Ba2LuCu3O6 (P4/mmm): theory against experiment

Volume. Calculations give 14.56 Å³/atom with PET-MAD-S 1.6 (machine-learned potential), 14.4 Å³/atom with r2SCAN+D4, 15.04 Å³/atom with PET-OMat-S (machine-learned potential), 15.05 Å³/atom with SevenNet-0 (machine-learned potential), 15.07 Å³/atom with PW91, 14.24 Å³/atom with GGA-PBEsol, 14.53 Å³/atom with r²SCAN, 15.08 Å³/atom with GGA-PBE and 14.54 Å³/atom with r2SCAN+U. Experiment gives 14.55 Å³/atom (diffraction).

Lattice constant c. Calculations give 11.93 Å with r²SCAN. In the lab it is 11.841 Å (diffraction).

Lattice constant a. Calculations give 3.823 Å with r²SCAN. Measurements give 3.84 Å (diffraction).